Simulation summary

- potassium barium antimonide (KBaSb) [#194]: HSEsol conduction-band effective mass 0.29 m₀
- IrSnS [P21/c]: evGW@r²SCAN calculated band gap 1.23 eV
- Cu6TiIn intermetallic [#11], superlattice period 2 + 2: PET-OMAD-S (machine-learned potential) enthalpy of formation -0.05 eV per atom
- PbSnTeSe [#6], superlattice period 1 + 1: MS-B86bl average volume per atom 32.4 Å³ per atom
- magnesium aluminum gallium selenide (MgAlGaSe4) [#3], superlattice period 2 + 2: r2SCAN average volume per atom 25.3 Å³ per atom
- ZrTiIr4Cu2 [P4/mmm], 1 + 1 superlattice: vdW-DF-cx (remark: doubtful: the average over energy may be far from the value at the Fermi level itself, and can even change the other way) N(E) within ~0.4 eV of EF 0.721 states/eV per atom
- SnBiTe3 [P21/m]: MS-B86bl N(E) within ~0.4 eV of EF 0.451 states/eV per atom
- LaRuIrAsSi [P4mm], 2 + 2 superlattice: r2SCAN D_calc 9.795 g cm⁻³, average nearest-neighbor distance 2.567 Å, lattice parameter a 4.183 Å, length of lattice vector c 20.74 Å, mean bond length at the Ir site for 4-fold coordination 2.477 Å, mean bond length at the Ru site for 4-fold coordination 2.396 Å
- YBiO3 [P-3m1], 2 + 2 superlattice: LDA calculated band gap 2.07 eV; vs measured: YBiO3 (defective fluorite-type cubic, Fm-3m): smallest direct gap 3.6 eV (film, spectroscopic ellipsometry and optical transmission)
- Ni6SnSb [P-6m2], 1 + 1 superlattice: PET-OMat-S (machine-learned potential) bulk modulus B0 168 GPa
- scandium indium nitride (ScInN2) [#65], superlattice period 1 + 1: LDA average volume per atom 15.0 Å³ per atom
- sodium strontium sulfide (Na2SrS2) [#164]: RPA@r²SCAN enthalpy of formation -1.83 eV per atom